In experiments on unstrained TiNiSi (Pnma), the volume is 13.19 Å³/atom (diffraction). When orthorhombic TiNiSi (uniaxial strain ∥ [100]: +2%) is calculated with GGA-PBEsol, the cell volume per atom is 12.9 A^3/atom. We ran r²SCAN on PtPd$_3$Ni$_4$ in I4/mmm ((001) in-plane biaxial strain of +3%, no out-of-plane cell relaxation) and found that its magnetic moment per atom is 0.62 Bohr magnetons per atom. When Sc2Fe2Al in Immm is calculated with GGA-PBEsol (remark: without LO-TO splitting), the maximum zone-center phonon frequency (no LO-TO splitting) is 362 cm-1. We ran optB88-vdW on Co$_2$Ni$_3$Al$_3$ in Amm2 and found that its density of states N(E) averaged over approximately E$_F$ ± 0.2 eV is 0.689 states/eV per atom, its spin polarization ratio near the Fermi energy is -50.04 % and its maximum local spin moment is 0.689 μ_B. When MnPtCu$_2$ in P4/mmm is calculated with DFT-LDA, the magnetic moment per atom is 1.11 Bohr magnetons per atom. We ran r²SCAN+rVV10 on WMo3S7Te in Pm and found that its cell volume per atom is 19.1 A^3/atom. We ran DFT-LDA on BaSrS2O8 in P-3m1 and found that its formation energy per atom is -2.54 eV per atom. We ran r²SCAN on TaTiCo$_2$ in Pmmm (ordered, space group P4/mmm) (remark: doubtful: the cells may be in different spin or electronic states, so their differences needn't come from the stated change) and found that its density of states N(E) averaged over approximately E$_F$ ± 0.4 eV is 1.330 states/eV per atom and its energy relative to the Pmmm ordering is 210.1 meV/atom. We ran WC on Rb2KAu3Bi2 in R-3m (remark: doubtful: it includes the strain energy of another functional's geometry) and found that its formation energy per atom is -0.31 eV per atom. When Bi2CuAgO4 in P-6m2 is calculated with EV93, the calculated bandgap energy is 0.80 eV. When Y6As2SbBi3 in C2/m (-4.5% uniaxial strain along [100]) is calculated with WC, the density of states N(E) averaged over approximately E$_F$ ± 0.4 eV is 0.178 states/eV per atom. When Cs$_2$Rb$_2$HgSb$_2$ in R$\bar{3}$m (+2% biaxial strain parallel to (0001)) is calculated with PET-MAD-S 1.6 (machine-learned potential), the strain energy per atom is 2.664 meV/atom and the mean in-plane stress σ$_∥$ (positive = tensile) is 0.391 GPa. When Fe$_2$Mn$_3$Pd$_4$ in C2/m is calculated with r²SCAN (remark: not the ground state), the cell volume per atom is 14.6 A^3/atom. When ordered In$_{0.25}$Al$_{0.75}$Sb$_{0.25}$As$_{0.75}$ in P3m1 is calculated with WC (remark: doubtful: it includes the strain energy of another functional's geometry), the formation energy per atom is -0.30 eV per atom. When Al4Co5 in I4/mmm (on the lattice of Fe4Co5) is calculated with r²SCAN, the magnetic moment per atom is 0.71 Bohr magnetons per atom. When In$_2$S$_2$Te in Immm is calculated with DFT-LDA, the density of states N(E) averaged over approximately E$_F$ ± 0.2 eV is 0.325 states/eV per atom.